HSE06 predicts that BaSnO3 in C2/c has a calculated least direct gap of 4.20 eV, a calculated band gap with spin-orbit coupling of 4.12 eV and a calculated least direct gap with spin-orbit coupling of 4.20 eV. Measurements on BaSnO3 (Pm-3m) find a band gap of 3.15 eV (powder, diffuse reflectance). Measurements on BaSnO3 (cubic perovskite, Pm-3m) find a smallest direct gap of 3.5 eV (approximate).
r2SCAN+rVV10 gives Rb2SeI2Br4 in I4/m a calculated least direct gap of 1.70 eV and a calculated band gap with spin-orbit coupling of 1.19 eV.
HSE06 gives Na₂BiMoF₈ in P2/m a calculated least direct gap of 2.65 eV.
HSE06 gives lithium metaborate in I-42d a calculated least direct gap of 9.29 eV and a calculated band gap with spin-orbit coupling of 9.21 eV. Experimentally, LiBO2 (P21/c) has an optical gap of 7.56 eV (vacuum-UV transmission cutoff).
HSE06 gives sumanene (C₂₁H₁₂) a calculated least direct gap of 3.60 eV and a calculated band gap with spin-orbit coupling of 3.60 eV.
HSE06 gives dipotassium hexafluororhenate in P-3m1 a calculated least direct gap of 4.15 eV.
r2SCAN+rVV10 gives RhTe₂Br in C2/m a calculated least direct gap of 0.95 eV and a calculated band gap with spin-orbit coupling of 0.24 eV.
HSE06 gives CsAuPuSe₃ in Cmcm a calculated least direct gap of 0.90 eV.
HSE06 gives Ba2Mn3(SeO3)6 in P21/c a calculated least direct gap of 2.34 eV.
HSE06 predicts that Sr₂Br₃Cl in C2/m has a calculated least direct gap of 5.76 eV and a calculated band gap with spin-orbit coupling of 5.68 eV.
r2SCAN+U+rVV10 predicts that MnIn5Br8 in R3m has a calculated least direct gap of 0.83 eV.
HSE06 predicts that Mg6Sn2Si in Immm has a calculated least direct gap of 0.48 eV, a calculated band gap with spin-orbit coupling of 0.23 eV and a calculated least direct gap with spin-orbit coupling of 0.48 eV.
HSE06 predicts that Ba₂Re₆S₁₁ in R-3c has a calculated least direct gap of 2.14 eV, a calculated band gap with spin-orbit coupling of 1.94 eV and a calculated least direct gap with spin-orbit coupling of 1.97 eV.
HSE06 predicts that C₁₆H₁₆N₆O₈ in C2 has a calculated least direct gap of 4.23 eV and a calculated band gap with spin-orbit coupling of 4.23 eV.
HSE06 predicts that BaCe2NiS5 in I4/mcm has a calculated least direct gap of 2.24 eV.
HSE06 predicts that Ag₂FeGeSe₄ in Pmn2₁ has a calculated least direct gap of 1.31 eV.
HSE06 predicts that double perovskite Sr₂MnReO₆ has a calculated least direct gap of 1.10 eV.
HSE06 gives BaCuIO₆ in P312 a calculated least direct gap of 2.87 eV and a calculated band gap with spin-orbit coupling of 2.82 eV.
HSE06 gives TlNiIrCl₆ in P312 a calculated least direct gap of 3.39 eV and a calculated band gap with spin-orbit coupling of 3.06 eV.
HSE06 gives C₂₈H₂₄Co₂N₆O₁₂ in P-1 a calculated least direct gap of 3.67 eV.
r2SCAN+rVV10 predicts that C₂₄H₂₀CuN₁₄O₆ in P-1 has a calculated least direct gap of 1.74 eV.
HSE06 gives NaLaSe₂ in R-3m a calculated least direct gap of 3.41 eV and a calculated band gap with spin-orbit coupling of 2.74 eV.
r2SCAN gives Cu₂HgGeSe₂S₂ in C2 a calculated least direct gap of 0.06 eV and a calculated band gap with spin-orbit coupling of 0.05 eV.
HSE06 predicts that H-type La2Si2O7 in P-1 has a calculated least direct gap of 6.60 eV and a calculated band gap with spin-orbit coupling of 6.55 eV.